First-principles data

## TiAl (P4/nmm), uniaxial strain ∥ [110]: +2%
DFT (PBEsol) results
volume: 16 Å³/atom

## Mg3Zn2CdO6 (Pm), uniaxial strain ∥ [010]: -2.4%
PET-MAD-S 1.6+D3(BJ) (machine-learned potential) results
volume: 12 Å³/atom

## KNaPdF4 (Fmm2)
SevenNet-l3i5+D3(BJ) (machine-learned potential) results
volume: 16 Å³/atom

## M-type LuTaO4 (C2/c)
r2SCAN meta-GGA results
volume: 12 Å³/atom
lab value: LuTaO4 (P2/c): volume 11.92 Å³/atom (diffraction)

## wurtzite SiGe (P63mc)
Tersoff (force field) results
volume: 21 Å³/atom

## CoAg (P-6m2)
SevenNet-l3i5 (machine-learned potential) results
volume: 15 Å³/atom

## Cu2S (R-3m)
PET-OMat-S (machine-learned potential) results
volume: 21 Å³/atom
lab value: Cu2S (P43212): volume 15.02 Å³/atom (diffraction)

## RhAl3 (R-3m)
r2SCAN meta-GGA results
volume: 15 Å³/atom